Calculated properties

[r²SCAN] Sc₄B₃Bi in P6̄m2 (remark: the magnetic order is undecided): net magnetization = 0.01 μ_B/atom
[r²SCAN+U] La₂NiMnO₆ (lanthanum nickel manganese oxide) in P321: net magnetization = 0.00 μ_B/atom; vs experimental value: La2NiMnO6 (P21/c): saturation moment per atom 0.439 μB (polycrystal, 5 K, magnetization up to 5 T)